GaPO4 (I-4) by GGA-PBEsol => calculated smallest direct gap 5.05 eV [expt.: GaPO4 (P3121): band gap = 7.1 eV]